Calculated properties

PET-OMat-S (machine-learned potential) run on Nb2W2As3P5 (Cm) finished: shear modulus (Hill average) = 94.71 GPa, Young's modulus (Hill average) = 231.5 GPa, Poisson's ratio (Hill average) = 0.222, longitudinal speed of sound in a polycrystal = 5.823 km/s, transverse speed of sound in a polycrystal = 3.480 km/s, elastic Debye temperature = 450.3 K
DFT (PBEsol) run on kappa-Co3AlC (Pm-3m) finished: lattice constant a = 3.680 Å, density = 7.192 g/cm³, mean distance to the nearest neighbour = 1.992 Å, shortest distance from C to its first shell of neighbours = 1.840 Å, longest distance from C to its first shell of neighbours = 1.840 Å
MACE-MPA-0 (machine-learned potential) run on AgGaSeTe (Fmmm) finished: formation energy = -0.20 eV/atom
PBE+D3(BJ) run on K2SnBr6 (P4/mnc) (remark: doubtful: it includes the strain energy of another functional's geometry) finished: formation energy = -1.45 eV/atom; vs experimental value: K2SnBr6 (phase not stated): formation enthalpy -1218 kJ/mol, or -1.4026 eV/atom (298 K)
DFT (LDA) run on NiFe (P4mm) finished: formation energy = -0.03 eV/atom
TPSS run on ordered InP0.5As0.5 (P-4m2), at 4 GPa finished: calculated smallest direct gap = 0.405 eV
MACE-MPA-0 (machine-learned potential) run on CaCuO2 (P4/mmm), +1.2% biaxial strain in the (001) plane finished: energy relative to the unstrained cell = 4.273 meV/atom, mean in-plane stress, positive in tension = 4.626 GPa
DFT (PBE) run on FeAl (iron monoaluminide) (Pm-3m), -0.8% biaxial strain in the (001) plane finished: density of states within about 0.2 eV of the Fermi level = 1.103 states/eV per atom, mean Fermi velocity = 3.090 10⁵ m/s, spin polarisation near the Fermi level = -74.88 %, largest spin moment on one atom = 0.745 μB, energy relative to the unstrained cell = 1.323 meV/atom, mean in-plane stress, positive in tension = -2.095 GPa; vs experimental value: unstrained FeAl (Pm-3m): ordered moment 0 μB (for Fe)